Computed values

Within PBEsol, ordered PbSe<sub>0.8</sub>Te<sub>0.2</sub> (R-3m) is found to have a softest optical mode frequency at q = 0 (negative if unstable) of 31.73 cm-1.
A neutral vacant Mo site (Va<sub>Mo</sub>) (site 1 of 2) in RuMo<sub>3</sub>Si<sub>8</sub> (ruthenium molybdenum silicide) (Cmmm) (24-atom cell, from the pure elements) was studied in PBEsol, where its formation enthalpy equals 2.25 eV.
Within MACE-MPA-0+D3(BJ) (machine-learned potential), ordered Sn<sub>0.25</sub>Si<sub>0.75</sub>C (P-43m) is found to have a B<sub>0</sub> of 184 GPa.
A (10-10)-oriented surface of AgAl intermetallic (R-3m) (4.2 Å film) was studied in PBEsol, where its work function φ equals 4.48 eV.
Experiment gives WS2 (R3m) an ionisation energy of 5.74 eV (film, 1 layer). Within r2SCAN+rVV10, a sheet of 3R-WS2 (R3m) (1 layer) is found to have an ionization potential (IP) of 5.91 eV.
Within r2SCAN, a neutral vacant Zn site (Va<sub>Zn</sub>) in Be<sub>3</sub>ZnO<sub>4</sub> (beryllium zinc oxide) (I-42m) (under +0.5% of biaxial strain in the (001) plane, 40-atom cell) is found to have a net spin magnetisation per cell of 2 Bohr magnetons and a highest spin moment of any atom of 0.326 Bohr magnetons.
A neutral vacant Ge site (Va<sub>Ge</sub>) (site 4 of 5) in GeC (germanium carbide) (P3m1) (30-atom cell) was studied in HSE06 (remark: doubtful), where its theoretical largest eigenvalue gap in the neighborhood of the Fermi level equals 0.717 eV and its net spin magnetisation per cell equals 2 Bohr magnetons.
Measurements on WP2 (C2/m) find a volume of 14.60 Å³/atom (diffraction). Within PET-OMAD-S (machine-learned potential), WP<sub>2</sub> (tungsten diphosphide) (C2/m) is found to have a volume per atom of 14.5 Å³ per atom.
RuCoNi<sub>2</sub>Si<sub>8</sub> (ruthenium cobalt nickel silicide) (P4/mmm) was studied in PBE, where its average DOS within approximately ±0.4 eV of the Fermi level equals 0.309 states/eV per atom.
Within PBE, Ge<sub>2</sub>Sb<sub>2</sub>Se<sub>2</sub>S<sub>3</sub> (Cm) is found to have a density of 4.603 g/cm3, a mean NN distance of 2.557 angstrom, an a-axis lattice constant of 12.89 angstrom, a lattice constant b of 5.559 angstrom, a lattice parameter c of 9.088 angstrom and a conventional-cell β of 134.6 °.
Within HSE06, a (11-20)-oriented surface of Al<sub>4</sub>P<sub>2</sub>AsSb (R3m) (8.1 Å film) is found to have an EA of 3.99 eV.
A (010)-oriented surface of SrSO<sub>3</sub> (strontium sulfite) (P2<sub>1</sub>/m) (7.9 Å film) was studied in r2SCAN, where its EA equals 1.36 eV.